Simulation summary

According to SevenNet-l3i5 (machine-learned potential), tetragonal CrB (I41/amd) (at 10 GPa) has a volume of 8 Å3/atom. When CrB (Cmcm) at ambient pressure is measured, the volume is 8.55 Å³/atom (diffraction).
According to sX-LDA, Sr₂NiO₄ (I4/mmm) (ferromagnetic) has a maximum spin magnetic moment on a single atom of 1.491 μ_B.
At the DD-RSH-CAM level, chalcopyrite CuBSe2 (I-42d) (at 12 GPa) shows a calculated min. direct gap of 2.277 eV.
At the rVV10 level, C10F8 (P21/c) (at 1.5 GPa) (remark: doubtful) shows a directionally averaged hole effective mass (harmonic mean) of 4.488 m_e.
At the DFT-PBEsol level, K₂CuAuBr₆ (I4/mmm) (in the unit cell of K₂CuAuCl₆) shows an average DOS within approximately ±0.2 eV of the Fermi level of 0.186 states/eV per atom.
At the AM05 level, In₃B₂SbAs₄ (Imm2) shows an average DOS within approximately ±0.2 eV of the Fermi level of 0.121 states/eV per atom.
According to HISS, C10H8Cl2F2N2Pt (P-1) has a calculated VBM–CBM gap of 4.3 eV.
According to PBEsol+D3, GeCl2Br2 (C2/c) (at 6 GPa) has a calculated min. direct gap of 2.380 eV.
According to DFT-PBEsol, Ni₃Au₄ (I4/mmm) (NM calculation) has a volume of 14 Å3/atom.
According to HSE06+D3, C₃₀H₁₈ (P2₁/c) has a volume of 9 Å3/atom. When C30H18 (P21/c) is measured, the volume is 9.30 Å³/atom (100 K, diffraction).
According to r²SCAN+D3(BJ), C₅N₄ (R3c) ([1-100], [11-20] shear strain component = +2.25%) (remark: doubtful) has an average electron effective mass of 2.13 m_e.
At the DFT (LDA) level, DyPd2Pb (Fm-3m) shows an average DOS within approximately ±0.2 eV of the Fermi level of 2.171 states/eV per atom, an average electron speed at the Fermi level of 1.269 10⁵ m/s, a spin polarization near the Fermi level of -74.43 % and a maximum spin magnetic moment on a single atom of 5.154 μ_B.